Compound	Space group	System	Theory	Remark	Result	experimental value
trigonal InSc5N5Sb	#156	-	r2SCAN+rVV10	-	N(E) within ~0.4 eV of EF 0.157 states/eV per atom	-
Al4Se3S	P3m1	-	r2SCAN meta-GGA	-	hole eff. mass (directional harmonic avg.) 0.490 m0	-
rhombohedral Ta3WC4	#166	uniaxially strained by -1% along [0001]	DFT (PBEsol)	-	unit-cell parameter a 3.135 Å; unit cell dimension c 30.28 Å; mass per unit volume 14.98 g cm⁻³; nearest-neighbor distance averaged over all atoms 2.199 Å; shortest bond length from Ta to its first coordination sphere 2.207 Å; first-shell Ta bond distance (max.) 2.218 Å	-
orthorhombic hafnia	#61	under biaxial strain of +0.8% in the (001) plane	SevenNet-0 (machine-learned potential)	-	volume per atom 11.8 Å^3/atom	unstrained HfO2 (Pbca): volume = 11.04 Å³/atom (diffraction)
tetragonal VNbO4	#119	under biaxial strain of -0.5% in the (100) plane	MACE-MPA-0 (machine-learned potential)	-	strain energy 0.420 meV/atom; average in-plane stress (tensile positive) -1.037 GPa	-
tungsten disulfide	-	two-dimensional structure, ε_biax = -1% in plane	HSE06 hybrid DFT	-	valence band maximum below the vacuum level 6.19 eV	-
monoclinic ordered Mg0.25Zn0.75S0.5Se0.5	#8	fixed MgCd3S2Se2 cell	mBJ	-	computed electronic band gap 2.66 eV	-
RhNiAl2	P4/mmm	-	DFT (PBEsol)	without LO-TO splitting	highest phonon wavenumber at q = 0 (without LO–TO splitting) 402 1/cm	-